First-principles data

compound & space group & system & method & remark & result & experiment \\
\hline
ordered In$_{0.75}$Ga$_{0.25}$Se$_{0.75}$S$_{0.25}$ & - & two-dimensional crystal, -0.75% equibiaxial in-plane strain & MS2 & - & m$_e$* 0.24 m₀ & - \\
ReWSe$_4$ & P-6m2 & - & optB88-vdW & doubtful: it includes the strain energy of another functional's geometry & formation energy -0.3 eV/atom & - \\
Bi$_2$Mg$_2$Ca & P-3m1 & - & PBEsol & - & Voigt–Reuss–Hill shear modulus 23.97 GPa; E$_{Hill}$ 59.47 GPa; second-order elastic constant C$_{11}$ 72.59 GPa; second-order elastic constant C$_{12}$ 26.39 GPa; second-order elastic constant C$_{13}$ 21.39 GPa & - \\
SeVO$_4$F & C2/c & - & PBE+U & - & cell length a 7.653 Å; b 7.647 Å; lattice parameter c 7.587 Å; conventional unit cell angle β 119.6 ° & - \\
TaLaBa$_2$O$_6$ & R-3 & -2.25% axial strain in the [0001] direction & PBE & - & m$_e$* 0.77 m₀ & - \\
As & - & two-dimensional crystal, +1% equibiaxial in-plane strain & LDA & - & mean nearest-neighbour distance 2.445 Å; thickness excluding van der Waals radii 2.395 Å; minimum first-shell coordination distance d$_{min}$ of As 2.445 Å; first-shell As bond distance (max.) 2.506 Å & - \\
Al$_2$MnTe$_4$ & Fmm2 & - & PBEsol & - & magnetization M 0.0 Bohr magnetons per atom & - \\
ordered Sc$_{0.5}$In$_{0.5}$N & P3m1 & - & PBEsol & without LO-TO splitting & highest phonon wavenumber at q = 0 (without LO–TO splitting) 560 1/cm & - \\
LaAl2Ge2 & P-3m1 & +0.75% biaxial strain in the (0001) plane & PBEsol & - & cell length a 4.306 Å; lattice parameter c 6.903 Å; crystal density 5.066 g/cm3; mean nearest-neighbour distance 2.671 Å; minimum first-shell coordination distance d$_{min}$ of Al 2.563 Å; first-shell Al bond distance (max.) 2.565 Å & unstrained LaAl2Ge2 (P-3m1): a = 4.297, c = 7.013 Å (diffraction) \\
Al$_2$Na$_2$SiSb & P4mm & - & revPBE & doubtful: it includes the strain energy of another functional's geometry & formation energy -0.1 eV/atom & - \\
TiTaO$_4$ & Cmmm & ε$_{biax}$ = -1.5% in the (100) plane & PBE & - & first-shell Ta bond distance (max.) 2.017 Å; lattice strain perpendicular to the (100) planes 0.562 % & - \\
FeLi$_6$Cl$_8$ & Fm-3m & - & PBE & - & V/N 18 Å3/atom & - \\
chalcopyrite MgSiN2 & I-42d & -0.8% uniaxial strain along [001] & HSE06 & - & computed min. direct gap 4.928 eV & MgSiN2 (Pna21): smallest direct gap 6.35 eV (film, optical transmittance) \\
β-NaHSO$_4$ & - & - & r2SCAN & - & V/N 12 Å3/atom & - \\
ThCoSn4 & Cmcm & - & PBEsol & doubtful: it relaxed to a cell whose proportions differ from the given one's by over 8% & DOS within ~0.4 eV of E$_F$ 0.629 states/eV per atom; Voigt–Reuss–Hill shear modulus 29.07 GPa; E$_{Hill}$ 78.62 GPa; Poisson's ratio (Voigt–Reuss–Hill average) 0.352; longitudinal wave velocity of the polycrystalline aggregate 3.684 km/s; transverse wave speed c$_T$ in a polycrystalline solid 1.758 km/s & - \\
BaSrTi2O6 & Pm & - & BLYP & - & computed min. direct gap 2.812 eV & BaSrTi2O6 (alloy, Pm-3m): smallest direct gap 3.96 eV (film, optical transmittance) \\